ZrNb5N6 in R32, +1.5% biaxial strain in the (10-10) plane | r²SCAN | volume 11.1 Å³ per atom
InF3 in R-3c, at 15 GPa | r²SCAN | volume 11.7 Å³ per atom; vs lab value: InF3 (R-3c) at ambient pressure: volume 15.19 Å³/atom (diffraction)